Experimentally, Sc (P63/mmc) at ambient pressure has a band gap of 0 eV (a metal, no gap). Calculations on alpha-Sc (6 GPa) with DFT-PBE yield a calculated E_gap of 0.00 eV.
Measurements on LaTe (Fm-3m) find a volume of 32.91 Å³/atom (diffraction). Calculations on LaTe [P63/mmc] with DFT-PBEsol yield a cell volume per atom of 33.3 Å³ per atom.
Calculations on As2SrZn2 [P-3m1] with PET-OMAD-S (machine-learned potential) (remark: without LO-TO splitting) yield a maximum zone-center phonon frequency (no LO-TO splitting) of 196 cm-1.
Calculations on AlN (uniaxial [1-100] strain of +3%, laterally clamped) with DFT-PBEsol yield a hole effective mass mh* harmonically averaged over directions of 0.656 m₀, an E_strained − E_unstrained of 10.70 meV per atom and a longitudinal stress in uniaxial tension (+) or compression (−) of 10.94 GPa.
Measurements on Na3Sb (hexagonal, Na3As type, P63/mmc) find a band gap of 1.1 eV (n-type). With DFT-r2SCAN, we obtain for hexagonal Na3Sb [P63/mmc] (+2% biaxial strain in the (0001) plane) a calculated E_gap of 0.94 eV.
With DFT-PBEsol, we obtain for GaIn3Sb4 [P-43m] a lattice parameter along the a axis of 6.419 Å, a mass density of 5.657 g/cm3 and a mean distance to the closest neighbouring atom of 2.731 Å.
With DFT-r2SCAN, we obtain for NbZn2 [Fd-3m] an intrinsic resistivity at 300 K of 21.8 uOhm cm.
With DFT (LDA), we obtain for AlBN2 [P-4m2] (remark: doubtful: it includes the strain energy of another functional's geometry) a ΔE_mix vs. F-43m BN and F-43m AlN of 338.1 meV per atom.